Task: estimate the DFT-HSE06 result for TiHfFeLiO$_6$ (#146).
Answer: enthalpy of formation -2.77 eV atom⁻¹

Q: What does DFT-PBEsol give for AgGeSeF (#129)?
A: The orientationally averaged effective hole mass (harmonic average) is 0.343 m0.

Q: What does DFT-r2SCAN give for Cu$_6$Ti$_2$B (#225)?
A: The average DOS within approximately ±0.2 eV of the Fermi level is 1.070 states/eV per atom.

Q: What does DFT-HSE06 give for LaYSbBi (#160)?
A: The atomic volume is 33.0 Å^3/atom.

Task: estimate the DFT-HSE06 result for Cr$_2$HgO$_4$ (#141) (-3% equibiaxial strain in (100), other strain components zero).
Answer: theoretical energy gap 2.82 eV

Q: What does DFT-r2SCAN give for Ga$_4$SnS$_7$ (#7)?
A: The theoretical direct band gap is 2.917 eV.
Measurements on it find a band gap of 3.1 eV.

Q: What does DFT-PBEsol give for TaPt (Pm-3m)?
A: The reflectance at 589 nm is 82.14 %, the optical constant n at 589 nm is 0.663 and the 589 nm extinction coefficient is 3.475.

Task: estimate the AK13 result for Al7PBi2Sb4 (R3m).
Answer: effective mass of electrons 0.24 m0

Task: estimate the rev-vdW-DF2 result for ZrVS2Se2 (P-3m1) (+1% biaxial strain in the (0001) plane) (remark: doubtful: the average over energy may be far from the value at the Fermi level itself, and can even change the other way).
Answer: average DOS within approximately ±0.2 eV of the Fermi level 0.355 states/eV per atom

Task: estimate the r2SCAN+D3(BJ) result for C6H4F4Br2Bi2 (P-1).
Answer: enthalpy of formation -0.26 eV atom⁻¹

Q: What does rev-vdW-DF2 give for WNbSe$_2$Te$_2$ (#156) (+0.5% biaxial strain parallel to (0001))?
A: The strain energy is 0.529 meV/atom and the average in-plane stress (tensile positive) is 0.802 GPa.

Task: estimate the DD-RSH-CAM result for rock-salt YN (Fm-3m).
Answer: theoretical energy gap 1.11 eV
When it is measured, the band gap is 1.5 eV.